Calculated properties

LiCuO [I4/mmm] by r2SCAN+U+rVV10 -> elastic shear modulus 35 GPa, modulus of elasticity 91 GPa
ScAu4In [F-43m] by r2SCAN -> elastic shear modulus 34 GPa, modulus of elasticity 93 GPa
TaNb4Sb2 [I4/mmm] by r2SCAN+rVV10 -> elastic shear modulus 47 GPa, modulus of elasticity 117 GPa
MAX-phase Ti2AlN by r2SCAN -> elastic shear modulus 130 GPa, modulus of elasticity 310 GPa [measured: shear modulus 112 GPa (ultrasonic pulse echo), Young's modulus 285 GPa (211 MAX phase)]
defect chalcopyrite HgIn2Te4 [I-4] by r2SCAN -> elastic shear modulus 14 GPa, modulus of elasticity 36 GPa
Ba3Si2B6O16 [P-1] by r2SCAN -> elastic shear modulus 51 GPa, modulus of elasticity 127 GPa
Ca3WO6 [R-3] by r2SCAN+rVV10 -> elastic shear modulus 52 GPa, modulus of elasticity 137 GPa
Ti3VC4 [R-3m] by r2SCAN -> elastic shear modulus 208 GPa, modulus of elasticity 499 GPa
Ho3N2 [P-3m1] by r2SCAN -> elastic shear modulus 60 GPa, modulus of elasticity 151 GPa
Ir3Sn7 [Im-3m] by r2SCAN -> elastic shear modulus 73 GPa, modulus of elasticity 185 GPa
ScIrO4 [P2_1/c] by r2SCAN -> elastic shear modulus 74 GPa, modulus of elasticity 196 GPa
In3PS3 [Cmc2_1] by r2SCAN -> elastic shear modulus 20 GPa, modulus of elasticity 50 GPa
ZrRu2Au [P4/mmm] by r2SCAN -> elastic shear modulus 116 GPa, modulus of elasticity 297 GPa
Zr4Co2In3Sn2 [P2/m] by r2SCAN -> elastic shear modulus 57 GPa, modulus of elasticity 143 GPa
InAl2P3 [Imm2] by r2SCAN -> elastic shear modulus 45 GPa, modulus of elasticity 115 GPa
rock-salt ZrN [Fm-3m] by r2SCAN -> elastic shear modulus 157 GPa, modulus of elasticity 392 GPa [measured: shear modulus 153 GPa (rock salt, average shear modulus), Young's modulus 510 GPa (fcc)]